First-principles data

* PtPdGe [I-4m2]: PBEsol mass density 12.71 g/cm^3, average nearest-neighbor distance 2.519 Å, lattice parameter a 3.976 Å, unit cell dimension c 6.185 Å, mean Pd-site bond distance (CN = 8) 2.665 Å
* ordered HfSe1.5Te0.5 [P-3m1, #164], P3m1 order with 12% unlike pairs: PBE+D3(BJ) mass density 7.915 g/cm^3, average nearest-neighbor distance 2.717 Å, lattice parameter a 3.745 Å, unit cell dimension c 24.93 Å
* SiGe [P-3m1]: PBE mass density 3.810 g/cm^3, average nearest-neighbor distance 2.417 Å, lattice parameter a 3.944 Å, unit cell dimension c 6.516 Å, mean Ge-site bond distance (CN = 4) 2.443 Å
* Hf2KO6Sc [Amm2, #38]: r2SCAN mass density 6.546 g/cm^3, average nearest-neighbor distance 2.085 Å, lattice parameter a 8.136 Å, cell length b 5.659 Å, unit cell dimension c 5.918 Å, mean Sc-site bond distance (CN = 11) 2.695 Å
* Rb2S3 [Cmc21]: r2SCAN mass density 2.893 g/cm^3, average nearest-neighbor distance 2.569 Å, lattice parameter a 7.502 Å, cell length b 10.53 Å, unit cell dimension c 7.760 Å, d_avg (Rb site to first-shell neighbours) 3.478 Å; vs observed: density = 2.68 g/cm³, a = 7.513, b = 10.375, c = 7.769 Å (diffraction, on the paper's own axes)
* ordered In0.5Ga0.5P0.5Sb0.5 [Pmn2_1, #31]: PBEsol mass density 5.281 g/cm^3, average nearest-neighbor distance 2.486 Å, lattice parameter a 4.192 Å, cell length b 8.555 Å, unit cell dimension c 5.913 Å, mean P-site bond distance (CN = 4) 2.457 Å
* HMnSe2 [Cmcm]: PBEsol mass density 5.204 g/cm^3, average nearest-neighbor distance 2.101 Å, lattice parameter a 3.543 Å, cell length b 15.05 Å, unit cell dimension c 5.121 Å, mean Mn-site bond distance (CN = 6) 2.488 Å
* gamma-Ge3N4 [Fd-3m]: PBEsol mass density 6.524 g/cm^3, average nearest-neighbor distance 1.925 Å, lattice parameter a 8.232 Å, shortest distance between germanium and a neighbouring atom 1.898 Å; vs observed: density = 6.57 g/cm³ (γ, spinel), a = 8.213 Å (powder, X-ray diffraction)
* half-Heusler BiNiY, +1.5% biaxial strain in the (001) plane: PBEsol mass density 8.870 g/cm^3, average nearest-neighbor distance 2.789 Å, shortest center-to-vertex distance in the Y coordination polyhedron 2.789 Å, longest Y–neighbour distance in the first coordination sphere 2.789 Å, out-of-plane strain normal to (001) -0.664 %
* N2TaV [Pmm2, #25]: r2SCAN mass density 11.05 g/cm^3, average nearest-neighbor distance 2.141 Å, lattice parameter a 2.781 Å, cell length b 2.862 Å, unit cell dimension c 4.908 Å, mean Ta-site bond distance (CN = 6) 2.171 Å
* PtHgPb4 [I422]: PBE mass density 12.53 g/cm^3, average nearest-neighbor distance 3.067 Å, lattice parameter a 7.558 Å, unit cell dimension c 5.682 Å, mean Pt-site bond distance (CN = 10) 3.112 Å
* ordered MgBr0.5Cl1.5 [C2/m, #12]: PBE+D3(BJ) mass density 2.779 g/cm^3, average nearest-neighbor distance 2.530 Å, lattice parameter a 12.08 Å, cell length b 7.328 Å, unit cell dimension c 8.634 Å, lattice angle β of the conventional cell 132.8 °
* CrNaSe2 [C2/m, #12]: PBE (remark: not the ground state) mass density 4.607 g/cm^3, average nearest-neighbor distance 2.674 Å, lattice parameter a 6.457 Å, cell length b 3.771 Å, unit cell dimension c 7.237 Å, lattice angle β of the conventional cell 107.7 °
* ordered Sn0.25Si0.75O2 [C2/m, #12]: PBE mass density 5.050 g/cm^3, average nearest-neighbor distance 1.818 Å, lattice parameter a 8.666 Å, cell length b 5.712 Å, unit cell dimension c 4.399 Å, lattice angle β of the conventional cell 91.74 °
* BeCd3S3Se [R3m, #160]: PBEsol mass density 4.736 g/cm^3, average nearest-neighbor distance 2.376 Å, lattice parameter a 3.980 Å, unit cell dimension c 39.98 Å, mean Cd-site bond distance (CN = 4) 2.527 Å
* O2Ti [P4_2/nmc, #137]: PBE mass density 4.333 g/cm^3, average nearest-neighbor distance 1.895 Å, lattice parameter a 3.394 Å, unit cell dimension c 5.315 Å, mean Ti-site bond distance (CN = 4) 1.895 Å; vs observed: O2Ti (rutile, P42/mnm): density = 4.26 g/cm³ (298 K)
* beta-cristobalite-like CO2: PBEsol mass density 3.210 g/cm^3, average nearest-neighbor distance 1.394 Å, lattice parameter a 3.916 Å, unit cell dimension c 5.939 Å, mean C-site bond distance (CN = 4) 1.394 Å; vs observed: CO2 (solid, Pa-3): density = 1564 kg/m³ (194.25 K, solid at equilibrium with its vapour)
* KInHf2Se6 [Amm2]: PBEsol mass density 5.834 g/cm^3, average nearest-neighbor distance 2.690 Å, lattice parameter a 10.11 Å, cell length b 7.449 Å, unit cell dimension c 7.447 Å, mean In-site bond distance (CN = 5) 2.810 Å
* O6SbSr2Ta [I4/m, #87]: PBE mass density 6.477 g/cm^3, average nearest-neighbor distance 2.153 Å, lattice parameter a 5.875 Å, unit cell dimension c 8.527 Å, mean Sr-site bond distance (CN = 4) 2.616 Å
* Li2SbBiO6 [R3]: PBEsol mass density 6.142 g/cm^3, average nearest-neighbor distance 2.034 Å, lattice parameter a 5.352 Å, unit cell dimension c 14.41 Å, mean Sb-site bond distance (CN = 6) 2.014 Å
* hexagonal CdTe: PBE mass density 5.493 g/cm^3, average nearest-neighbor distance 2.866 Å, lattice parameter a 4.675 Å, unit cell dimension c 7.666 Å, mean Te-site bond distance (CN = 4) 2.867 Å; vs observed: density = 5.9 g/cm³ (wurtzite, 300 K), a = 4.57, c = 7.47 Å (wurtzite, 298 K)
* CdZr2 [I4/mmm, #139]: PBEsol mass density 7.640 g/cm^3, average nearest-neighbor distance 3.034 Å, lattice parameter a 3.034 Å, unit cell dimension c 13.93 Å, mean Cd-site bond distance (CN = 12) 3.130 Å
* HfOHCl [Pmm2]: PBE mass density 6.607 g/cm^3, average nearest-neighbor distance 1.724 Å, lattice parameter a 3.022 Å, cell length b 3.405 Å, unit cell dimension c 5.640 Å, mean Hf-site bond distance (CN = 6) 2.444 Å
* Na2S [Pnma, #62]: PBE mass density 1.990 g/cm^3, average nearest-neighbor distance 2.793 Å, lattice parameter a 7.163 Å, cell length b 4.328 Å, unit cell dimension c 8.401 Å, shortest distance between sodium and a neighbouring atom 2.755 Å; vs observed: Na2S (Fm-3m): density = 1.856 g/cm³ (293 K)